compound & space group & case & method & calculated band gap [eV] & measured \\
\hline
cubic Laves phase NaAu$_{2}$ & - & biaxial ε$_{∥}$ = -0.5%, (001) plane & DFT (PBEsol) & 0.00 & - \\
NaLaAsI & P4/mmm & - & DFT (PBEsol) & 0.22 & - \\
demicheleite-(Cl) (BiSCl) & - & - & HSE06@PBE & 2.41 & band gap 1.89 eV (experimental value quoted from Springer Materials) \\
GaBNP & P$\bar{6}$m2 & uniaxial [11$\bar{2}$0] strain of +2.4%, laterally clamped & DFT (r2SCAN) & 0.46 & - \\